Calculated properties

W3GaC2 in P63/mmc
functional: PBEsol
remark: without LO-TO splitting
top optical phonon: 663 cm-1

C7H5N3S6 in P-1
functional: rVV10
bulk modulus: 16 GPa

Ru3Pd3Al5Sn in Cmm2, +1% isotropic strain within the (001) plane
functional: r²SCAN
volume: 14.4 Å³/atom

anatase (titanium dioxide), strained +0.75% in shear between [001] and [110]
functional: HSE06
calculated smallest direct gap: 4.021 eV
energy relative to the unstrained cell: 0.110 meV/atom
shear stress: 0.382 GPa
lab value: unstrained TiO2 (anatase, I41/amd): smallest direct gap 3.98 eV (experiment quoted from earlier work)

Sc2Mn2Ga2C in C2/m, P = 20 GPa
functional: LDA
calculated band gap: 0.00 eV

MgNb3Ir2NiIn2 in Amm2
functional: r²SCAN
elastic Debye temperature: 343.9 K

MnNiCl6 in P-31m
functional: HSE06
calculated band gap: 1.87 eV

Sn5SiN8 in R-3m, on the lattice of Sn5GeN8
functional: PBEsol
remark: doubtful: the gap is so narrow that the bands may be inverted
hole mass (harmonic mean over directions): 0.788 m_e

Sc2Bi2Sb2Se9 in Cm
functional: r2SCAN+D3(BJ)
mean distance from the Se site to its first shell of neighbours: 2.867 Å

SnCd4Se2Te3 in R3m
functional: PBEsol
remark: doubtful
density of states within about 0.2 eV of the Fermi level: 0.140 states/eV per atom

CH3GeNO in Pnma, at 4 GPa
functional: rVV10
remark: doubtful
hole mass (harmonic mean over directions): 2.307 m_e

CdAl2O4 in P-42m
functional: MACE-MPA-0 (machine-learned potential)
energy of formation: -2.50 eV/atom
lab value: CdAl2O4 (phase not stated): formation enthalpy -1919 kJ/mol (298 K)